Simulation summary

1. FeNbSb (F-43m): optB88-vdW volume per atom 17.6 Å^3/atom
2. HgCs2Cl4 (Pnma): DFT-r2SCAN volume per atom 36.6 Å^3/atom [lab value: volume = 35.76 Å³/atom (295 K, diffraction)]
3. Na2Ti2As2O (I4/mmm): DFT-PBEsol volume per atom 17.6 Å^3/atom
4. K2Zn(CN)4 (Fd-3m): rev-vdW-DF2 volume per atom 22.2 Å^3/atom [lab value: volume = 22.41 Å³/atom (diffraction)]